First-principles data

| Compound | Space group | System | Functional | Remark | Volume [Å³/atom] | experiment |
|---|---|---|---|---|---|---|
| α-GaAsO4 | P3121 | +1% biaxial strain in the (0001) plane | SevenNet-l3i5 (machine-learned potential) | - | 14.8 | unstrained GaAsO4 (P3121): volume = 13.61 Å³/atom (173 K, diffraction) |
| Co$_{5}$Cu | P$\bar{6}$m2 | -1.5% (0001) biaxial strain | SevenNet-0 (machine-learned potential) | - | 10.8 | - |
| δ-MoN | P6$_{3}$mc | - | SevenNet-l3i5 (machine-learned potential) | - | 10.3 | volume = 10.01 Å³/atom (diffraction) |
| InGa$_{2}$N$_{3}$ | P3m1 | - | PET-MAD-S 1.6+D3(BJ) (machine-learned potential) | - | 12.6 | - |
| BaHfH$_{6}$ | R$\bar{3}$m | - | PET-OMat-S (machine-learned potential) | - | 9.4 | - |
| AuCuIn$_{2}$O$_{4}$ | C2/m | [100] axis strained uniaxially by -0.8% | GGA-PBEsol | - | 14.1 | - |
| GaTa | Cmmm | - | MACE-MPA-0 (machine-learned potential) | - | 16.8 | - |
| cubic Na$_{2}$WO$_{4}$ | - | [111] axis strained uniaxially by -3% | r²SCAN | - | 13.2 | unstrained Na2WO4 (Fd-3m): volume = 13.59 Å³/atom (298 K, diffraction) |
| Sc2In | P63/mmc | -2.4% biaxial strain in the (10-10) plane | GGA-PBEsol | - | 21.6 | - |
| Cr | Im-3m | - | LDA | doubtful | 10.8 | volume = 11.99 Å³/atom (diffraction) |
| Fe$_{2}$CoCu | Pmmm | - | GGA-PBEsol | - | 11.0 | - |
| Co3GaN | Pm-3m | - | WC | - | 10.2 | - |
| NaLiMn$_{2}$S$_{4}$ | Pmm2 | - | SevenNet-l3i5 (machine-learned potential) | not the ground state | 17.8 | - |
| VSiCSn | P3m1 | - | SevenNet-l3i5 (machine-learned potential) | - | 16.8 | - |
| Ca$_{2}$SnPBr$_{3}$ | P4/mmm | [100] axis strained uniaxially by +0.75% | r²SCAN | - | 29.8 | - |
| NaSrP | P-62m | +1% biaxial strain in the (0001) plane | RPBE | - | 27.1 | - |
| B20 RuSi | - | - | SevenNet-0 (machine-learned potential) | - | 13.0 | - |
| La$_{2}$Zr$_{2}$O$_{7}$ pyrochlore | - | - | r²SCAN | - | 14.4 | volume = 14.26 Å³/atom (diffraction) |
| Ti$_{2}$Sn$_{2}$S$_{7}$Se | P3m1 | [1$\bar{1}$00] axis strained uniaxially by +0.8% | PBE+D3(BJ) | - | 21.1 | - |
| M'-LuTaO$_{4}$ | - | - | r²SCAN | - | 12.0 | volume = 11.92 Å³/atom (diffraction) |
| rutile-type CoF$_{2}$ | - | - | GGA-PBEsol | - | 11.3 | volume = 11.69 Å³/atom (diffraction) |
| Ga$_{2}$SbAs | C2/m | - | PET-OMat-S (machine-learned potential) | - | 27.3 | - |
| ZrTa$_{2}$WC$_{4}$ | Cmmm | +1% (010) biaxial strain | GGA-PBE | - | 11.6 | - |
| MgZn5S4Te2 | P3m1 | - | PET-OMAD-S (machine-learned potential) | - | 22.6 | - |